Calculated properties

Task: estimate the PBE result for Fe1 Mn2 Sn1 (Fm-3m).
Answer: electronic density of states near the Fermi level (within about 0.2 eV) 0.539 states/eV per atom, Fermi-surface average of v_F 3.882 10⁵ m/s, spin polarisation of the electronic states near the Fermi level 17.72 % and maximum site-projected spin moment 2.935 μ_B

Q: What does PBE give for orthorhombic NiGe (Pnma) ((010) plane strained biaxially by -3%)?
A: The maximum first-shell bond length around nickel is 2.809 Å and the relative change in the (010) interplanar spacing is 3.839 %.

Task: estimate the GFN1-xTB (tight binding) result for 4H-SiC (P63mc) ((0001) plane strained biaxially by -0.8%).
Answer: hole conductivity effective mass (directional harmonic mean) 1.028 m_e, strain energy per atom 2.237 meV per atom and average in-plane stress (tensile positive) -4.021 GPa
When unstrained SiC (4H, P63mc) is measured, the hole mass is 1 m_e (density-of-states).

Task: estimate the PBE result for Al4AsP3 (P-43m) (on the lattice of Ga4AsP3).
Answer: lowest Γ-point phonon frequency excluding acoustic modes (imaginary reported as negative) 120.7 cm^-1, mean electronic dielectric constant ε_∞ 8.460, n_∞ (orientational average) 2.909 and extraordinary minus ordinary refractive index 0.000

Q: What does SevenNet-l3i5 (machine-learned potential) give for Hf1 O4 Te1 (Cmmm)?
A: The G_VRH is 68.67 GPa, the modulus of elasticity (Hill average) is 179.9 GPa, the isotropic Poisson ratio (VRH) is 0.310, the polycrystalline P-wave velocity is 5.778 km s⁻¹, the polycrystalline shear wave velocity is 3.032 km s⁻¹ and the Debye temperature from elastic wave velocities is 421.8 K.

Task: estimate the PET-OMat-S (machine-learned potential) result for Hf1 O4 Sn1 (Cmmm) ((001) plane strained biaxially by +0.5%).
Answer: volume 12.8 Å3/atom

Q: What does PBEsol give for ScInAl2O6 (R3)?
A: The m_e* is 0.41 m_e.

Q: What does PET-OMat-S (machine-learned potential) give for a sheet of AsSbSeTe2 (remark: without LO-TO splitting)?
A: The highest Γ-point phonon frequency is 190 cm^-1.

Q: What does PBE give for ordered K0.5Na0.5Cl (P-3m1) ((0001) plane strained biaxially by +0.75%)?
A: The ε_s is 6.5.

Q: What does PBE give for Cd1 Cu2 Sn1 (P-6m2) ((11-20) plane strained biaxially by +1.2%)?
A: The relative change in the (11-20) interplanar spacing is -1.957 %.

Q: What does PBEsol give for Fe1 Mn1 Ni1 Pt1 (Pmmm) (under biaxial strain of +3% in the (010) plane, other dimensions fixed) (remark: not the ground state)?
A: The magnetic moment per atom is 1.59 μB/atom.

Q: What does PBE0@PBE give for B2 Ba3 N4 (P212121)?
A: The calculated direct band gap is 4.513 eV.

Q: What does PBEsol give for Ca2YInSe5 (Cmc21)?
A: The E_f is -1.53 eV atom⁻¹.

Task: estimate the LDA result for Sn (P63/mmc).
Answer: elastic stiffness coefficient c44 23.69 GPa, isotropic Poisson ratio (VRH) 0.248, Vickers hardness predicted by an empirical model 4.197 GPa, polycrystalline P-wave velocity 3.724 km s⁻¹, polycrystalline shear wave velocity 2.155 km s⁻¹ and Debye temperature from elastic wave velocities 222.2 K
As measured, Sn (I41/amd) has a Knoop hardness of 7.2 kgf/mm² (polycrystal, 25 g load), a longitudinal speed of sound of 3.43 km/s and a transverse speed of sound of 1670 m/s (298 K, rolled). As measured, Sn (beta (white tin), I41/amd) has a Poisson's ratio of 0.33. As measured, Sn (white, I41/amd) has a Debye temperature of 195 K (calorimetric, low-temperature limit).

Q: What does HSE06@PBE give for hexagonal La2O2S (under +2.25% shear between [11-20] and [1-100])?
A: The calculated direct band gap is 4.760 eV.

Task: estimate the GFN1-xTB (tight binding) result for GeSi5N8 (Pm) (+2.25% shear strain between [001] and [010]).
Answer: hole conductivity effective mass (directional harmonic mean) 1.850 m_e, strain energy per atom 1.162 meV per atom and shear stress 1.431 GPa

Q: What does LDA give for Sn1 Te2 Zn1 (P4/mmm) (remark: without LO-TO splitting)?
A: The highest Γ-point phonon frequency is 111 cm^-1.

Q: What does r²SCAN+rVV10 give for graphite (C) (P63/mmc) ((0001) plane strained biaxially by +2%)?
A: The volume is 9.1 Å3/atom.
Experiment gives unstrained C (P63/mmc) a volume of 8.82 Å³/atom (diffraction).

Task: estimate the PBEsol result for a 2D slab of S5 Sc2 Sn2.
Answer: E_vac − E_CBM 5.55 eV

Q: What does PET-OMAD-S (machine-learned potential) give for C2 Ta1 (P6/mmm)?
A: The volume is 8.8 Å3/atom.

Task: estimate the PBEsol result for ordered In0.75Al0.25 (P4/mmm).
Answer: lowest Γ-point phonon frequency excluding acoustic modes (imaginary reported as negative) 37.74 cm^-1

Task: estimate the r2SCAN result for a sheet of GeBiGaTe4.
Answer: electronic density of states near the Fermi level (within about 0.2 eV) 0.348 states/eV per atom

Task: estimate the optB88-vdW result for Mn2 N1 Ni2 (Cmmm) (at a pressure of 12 GPa).
Answer: electronic density of states near the Fermi level (within about 0.2 eV) 0.753 states/eV per atom, spin polarisation of the electronic states near the Fermi level -26.03 % and maximum site-projected spin moment 2.494 μ_B

Task: estimate the PBE result for wurtzite BP ((0001) plane strained biaxially by -0.5%) (remark: without LO-TO splitting).
Answer: highest Γ-point phonon frequency 808 cm^-1
When unstrained BP (zinc blende, F-43m) is measured, the highest zone-centre phonon is 794 cm⁻¹ (300 K, Raman scattering).

Q: What does r2SCAN give for K2 Mn1 O9 Si3 (R3)?
A: The maximum site-projected spin moment is 2.930 μ_B.

Task: estimate the PBE result for Al2 Fe1 Ru1 (P4/mmm).
Answer: volume 12.9 Å3/atom

Task: estimate the HSE06@PBE result for Li1 Na1 O6 Ta2 (Fm-3m).
Answer: calculated direct band gap 4.124 eV

Q: What does PBE give for ordered Sn0.25Si0.75C (P-43m) (+1% strain along the [111] axis, no transverse cell relaxation)?
A: The strain energy per atom is 1.544 meV per atom and the longitudinal stress in uniaxial tension (+) or compression (−) is 4.242 GPa.

Task: estimate the HSE06@PBE result for Ge1 N4 Si2 (P21/m) (+2% strain along the [100] axis, no transverse cell relaxation).
Answer: calculated band gap 5.23 eV

Task: estimate the PBEsol result for V2Se5 (Pbam) (at 3 GPa).
Answer: electronic density of states near the Fermi level (within about 0.4 eV) 0.734 states/eV per atom, spin polarisation of the electronic states near the Fermi level 8.20 %, maximum site-projected spin moment 0.719 μ_B and relative enthalpy ΔH vs. the I4/mmm polymorph -289.9 meV per atom

Q: What does MACE-MPA-0 (machine-learned potential) give for Hf1 O6 Sr2 Zr1 (Pmm2)?
A: The bulk modulus K is 142 GPa.

Q: What does PBEsol give for Co1 Li2 Mn1 P2 (P-4m2) ((001) plane strained biaxially by +0.5%)?
A: The lowest Γ-point phonon frequency excluding acoustic modes (imaginary reported as negative) is 235.6 cm^-1.